Simulation summary

With DFT (r2SCAN), we obtain for Ni3GaO7 (space group #2) a volume of 10.1 Å³ per atom.

Calculations on Rb2CdGeTe4 (space group #121) (temperature: 300) with Boltzmann equation in r2SCAN yield a mean lattice thermal conductivity at 300 K by the Boltzmann equation in r2SCAN of 0.76 W/(m K), a lattice thermal conductivity in its worst direction at 300 K by the Boltzmann equation in r2SCAN of 0.52 W/(m K), a ratio of the best direction's lattice thermal conductivity to the worst's at 300 K by the Boltzmann equation in r2SCAN of 2.38 and a mean width of the phonons, as a share of their frequency, in r2SCAN at 300 K of 3.2 %.

With r2SCAN+U, we obtain for Tl2NiMnO6 (space group P21/c) an energy of formation of -1.24 eV per atom.

Calculations on Y2GeI2 (space group #166) (temperature: 900, carriers: electrons, doping: 19) with phonons at Γ and the response to a field (r2SCAN+D4) yield a static permittivity, as AMSET was given it of 18.4 and a polar phonon's effective energy of 24 meV.

With DFT (r2SCAN), we obtain for a (010)-oriented ErMn4Fe2Sn6 surface (space group #35) a surface energy of 0.99 J/m².

With r2SCAN+U, we obtain for TaVO4 (space group #109) a free path beyond which half of the heat is carried at 300 K by the Boltzmann equation in r2SCAN+U of 57.0 nm and a share of the heat-carrying phonons' scattering that is by four-phonon collisions at 300 K by the Boltzmann equation in r2SCAN+U of 5.8 %.

With hybrid DFT (HSE06), we obtain for beta-BaZn2P2 a theoretical band gap of 0.51 eV.

Calculations on CuNbN2 (space group R-3m) with HSE06 with spin-orbit coupling yield a theoretical band gap of 1.12 eV. In experiments on it, the optical gap is 1.3 eV (optical absorption onset).

Calculations on IrB (space group #187) with r2SCAN, for the best-conducting or the mean polarisation (remark: above a zero of ε1 at 3.98 eV that is too damped to count) yield an energy of the lowest plasmon for the best-conducting or the mean polarisation of 13.04 eV.

Calculations on Ni5O6 (space group #12) with r2SCAN+U yield a volume of 9.6 Å³ per atom.

With DFT (r2SCAN), we obtain for a (131)-oriented YBiO2Se surface (space group #63) a surface energy of 0.71 J/m².

Calculations on MgPtO3 (space group #148) (temperature: 300) with Boltzmann equation in r2SCAN yield a mean lattice thermal conductivity at 300 K by the Boltzmann equation in r2SCAN of 21.15 W/(m K), a lattice thermal conductivity in its worst direction at 300 K by the Boltzmann equation in r2SCAN of 13.77 W/(m K), a ratio of the best direction's lattice thermal conductivity to the worst's at 300 K by the Boltzmann equation in r2SCAN of 1.80, a mean width of the phonons, as a share of their frequency, at 300 K by the Boltzmann equation in r2SCAN of 0.83 % and a share of the lattice thermal conductivity that is tunnelling between modes at 300 K by the Boltzmann equation in r2SCAN of 0.97 %.

With Meep, on r2SCAN, we obtain for BiW3Se6 (space group #187) a wire-grid extinction ratio at 365 nm of 26.9 dB and a wire-grid transmittance at 365 nm of 66 %.

With r2SCAN+rVV10, we obtain for a (231)-oriented Sn4S5 surface (space group #87) a work function of 4.58 eV.

With r2SCAN, for the best-conducting or the mean polarisation, we obtain for NaTa2CN2 (space group P-3m1) a photon energy at which transitions between bands give an ε2 of 1 for the best-conducting or the mean polarisation of 0.75 eV.

With derived from AMSET without the carriers' screening of phonons (r2SCAN's bands fitted to HSE06's, with spin-orbit coupling), and from the phonons' Boltzmann equation (r2SCAN), we obtain for Ag2MgGeTe4 (space group #82) (temperature: 300) a peak figure of merit with holes at 900 K for the lattice scaled from 300 K of 2.42.